When a calcium metatantalate(0001) slab (space group P-3) is calculated with DFT (r2SCAN), the valence band maximum below the vacuum level is 5.92 eV.
We ran DFT (r2SCAN) on SiO2 (space group Fdd2) (remark: without LO-TO splitting) and found that its highest Γ-point phonon frequency is 1255 cm^-1. Experiment gives SiO2 (rutile (stishovite), P42/mnm) a highest zone-centre phonon of 967 cm⁻¹ (Raman scattering).
We ran r²SCAN+D4 on PtSeS (space group R3m) and found that its heat of formation is -0.43 eV/atom.
We ran r²SCAN+U on TiSnO4 (space group Pmma) and found that its density is 5.07 g/cc.
We ran DFT (r2SCAN) on Pd5Cd2In2 (space group I4/mmm) and found that its computed band gap is 0.00 eV.
We ran DFT (r2SCAN) on a PrNi5P2(103) slab (space group Immm) (spin-paired calculation) and found that its surface energy per unit area is 1.42 J/m2.
We ran r²SCAN+rVV10 on La3Cu3Bi2Sb2 (space group I213) and found that its shear modulus is 50 GPa and its modulus of elasticity in tension is 122 GPa.
When ScHfN2 (space group I41/amd) is calculated with DFT (r2SCAN), the cell volume per atom is 11.4 Å^3/atom.
When LaIr4Sn2GeSb9 (space group P1) is calculated with r²SCAN+rVV10, the cell volume per atom is 23.4 Å^3/atom.
We ran HSE06+D3 on MgZnP2S6 (space group P-31c) and found that its net spin moment is 0.00 μB/atom.
We ran r²SCAN+U on V2SiO4 (space group Fd-3m) and found that its shear modulus is 109 GPa and its modulus of elasticity in tension is 277 GPa.
We ran DFT (r2SCAN) on Co3RhSn3Ge3Te6 (space group R-3) (temperature: 300, carriers: electrons, doping: 19) and found that its second-best-axis μn at 300 K computed with AMSET is 40 cm²/(V s), its relative contribution of polar optical phonons to electron scattering in the pure crystal at 300 K is 88 %, its electron POP scattering rate at 300 K (undoped crystal) is 26.4 per ps, its electron mobility at n = 10¹⁹ cm⁻³ and 300 K (AMSET) is 31 cm²/(V s), its σ (AMSET, ne = 10¹⁹ cm⁻³, T = 300 K) is 50 S/cm and its maximum n-type power factor along the best axis at 300 K (AMSET) is 46.5 μW/(cm K²).
We ran r²SCAN+U on LuCuO3 (space group Pnma) and found that its density is 8.76 g/cc and its formation energy ΔEcp relative to the most competing phases is 72 meV atom⁻¹.
We ran r²SCANh on LaNb7O19 (space group P321) and found that its electronic contribution to the dielectric constant is 5.41, its lowest optical phonon frequency at Γ is 45 cm^-1 and its max. Gamma-point phonon frequency (incl. LO/TO splitting) is 1000 cm^-1.
We ran DFT (r2SCAN) on vanadium dioxide (space group P42nm) (spin-paired calculation) and found that its computed band gap is 0.00 eV. Experiment gives VO2 (monoclinic, P21/c) a band gap of 0.7 eV (low-temperature semiconducting phase).
When a Sn5S6(100) slab (space group C2/m) is calculated with r²SCAN+rVV10, the surface energy per unit area is 0.17 J/m2.
We ran DFT (r2SCAN) on Ba4LaO5 (space group I4) and found that its shear modulus is 39 GPa and its modulus of elasticity in tension is 99 GPa.
When a Hf3CoRh2Bi3(001) slab (space group Imm2) (spin-paired calculation) is calculated with DFT (r2SCAN) (remark: may be polar), the surface energy per unit area is 1.60 J/m2.
We ran DFT (r2SCAN) on Rb3Y2ScSe2S4 (space group P-3m1) and found that its bulk modulus B0 is 45 GPa.
We ran DFT (r2SCAN) on Zr3Nb3C (space group Fd-3m) and found that its cell volume per atom is 18.2 Å^3/atom.
We ran phonons alone in r²SCAN, at 300 K on Ni2Cu4Ga6Al3 (space group P4/mmm) (spin-orbit: if heavy) and found that its phonon contribution to the electrical resistivity at 300 K at the r2SCAN level, with any spin-orbit coupling (SOC) correction included is 11.81 micro-ohm cm and its r2SCAN electron mean free path at 300 K, including any spin-orbit correction is 10.5 nm.
We ran DFT (r2SCAN) on Li3Hf2TaIr2PtGa2Si (space group Cm) and found that its computed band gap is 1.61 eV.
When In3SeS3 (space group R3m) is calculated with r²SCAN+rVV10, for the best-conducting or the mean polarisation, the interband onset energy (interband ε₂ = 1, best-conducting or average polarisation) is 2.30 eV and the energy of the first plasmon for the polarisation of highest conductivity or averaged over polarisations is 1.40 eV.
We ran DFT (r2SCAN) on Gd2Si2O7 (space group Fd-3m) (remark: without LO-TO splitting) and found that its highest Γ-point phonon frequency is 741 cm^-1.